DFT results

MgCd2S2Se [Imm2], (100) surface, 6.2 Å film
functional: MACE-MPA-0 (machine-learned potential)
surface energy: 0.41 J/m2

ordered Mn4OsSi0.5Ge0.5 [C2/m, monoclinic]
functional: GGA-PBEsol
remark: doubtful: it relaxed to a cell whose proportions differ from the given one's by over 8%
net magnetic moment: 0.17 μB/atom

ordered Sn0.25Ge0.25Si3.5C [Pm, monoclinic]
functional: PET-OMat-S (machine-learned potential)
volume: 17.0 Å³/atom

FrVTe2 [C2/c]
functional: r2SCAN+D3(BJ)
largest spin moment on one atom: 2.097 μB

anatase titania (1 0 1) surface, t_film = 14.0 Å
functional: r2SCAN+D3(BJ)-ATM
ionization energy: 7.75 eV
expt.: ionisation energy 8.07 eV ((101) face, photoelectron spectroscopy)

ordered Hf0.25Zr0.5Ti0.25Te2 [P2/m, monoclinic], free-standing 2D crystal, 2L
functional: r2SCAN+D3(BJ)
cleavage energy: 0.40 J/m2

Ir1 Ti3 [Fm-3m, cubic]
functional: HSE06 hybrid DFT
remark: doubtful: it includes the strain energy of another functional's geometry
formation energy: -0.53 eV/atom

L10 AuCu, In-on-Cu substitution (In_Cu), 1/16 substitution
functional: BEEF-vdW
density of states within about 0.4 eV of the Fermi level: 0.296 states/eV per atom

PrNi4Cd [F-43m], Ga substituting for Cd, 1 in 4
functional: BEEF-vdW
density of states within about 0.4 eV of the Fermi level: 2.754 states/eV per atom
net spin moment of the cell: 0.003 μB
largest spin moment on one atom: 0.001 μB

Sr2PdIn2 [C2/m], (010) surface, 8.8 Å film
functional: HSEsol
work function: 3.18 eV

Ru5 Sn1 Ti4 (1 0 1) surface [P4/mmm, tetragonal], t_film = 9.0 Å
functional: GGA-PBEsol
surface energy: 2.86 J/m2

Co1 Nb1 P1 [P-62m, hexagonal]
functional: HISS
calculated band gap: 0.00 eV